crystal	symmetry	system	measured	theory	result
Ti3Si	P42/n	(120) surface	-	DFT-r2SCAN	γ_surf 2.04 J/m²
Zr4TiSiSb2 (310) surface	I4/mcm	-	-	DFT-PBEsol	γ_surf 1.77 J/m²
LiAlTe2	Pna21	-	-	DFT-HSE06	computed energy gap 3.15 eV
D019 Ti3Ga	-	spin-paired calculation	Ti3Ga (P63/mmc): volume 16.54 Å³/atom (diffraction)	DFT-r2SCAN	atomic volume 16.2 Å3/atom
TiNb7	I4/mmm	-	-	DFT-PBEsol	formation enthalpy 0.02 eV atom⁻¹
Er3InS6	Cmc21	-	-	DFT-r2SCAN	atomic volume 22.9 Å3/atom
trimanganese silicide	Fm-3m	transition: Curie	-	r2SCAN disordered spins	Curie temperature TC in the mean-field approximation from the spin-disordered state 439 K
LiIr3	Imm2	-	-	DFT-r2SCAN	bulk modulus K 267 GPa
Ta2GaN	P63/mmc	H at infinite dilution	-	DFT-r2SCAN	enthalpy of solution of H substituting for N -0.36 eV; N-site substitutional solution enthalpy of H at solute saturation -0.36 eV; volume change per H atom substituting for N -0.3 Å^3
full-Heusler Co2TiGe	-	-	-	DFT-r2SCAN	current spin polarisation (positive for majority spin) 100 %; ωp,min over all directions 2.95 eV; maximum plasma frequency over all directions 2.95 eV; ρ × λ 26.1 10⁻¹⁶ Ω m²; resistivity–mean free path product along the most favorable axis 26.1 10⁻¹⁶ Ω m²; ρ0λ along the worst transport axis 26.1 10⁻¹⁶ Ω m²
benitoite-type BaSnSi3O9	-	-	-	DFT-HSE06	net magnetic moment μ 0.00 μB/atom
CaPtCd2	Cmcm	-	-	DFT-r2SCAN	atomic volume 22.2 Å3/atom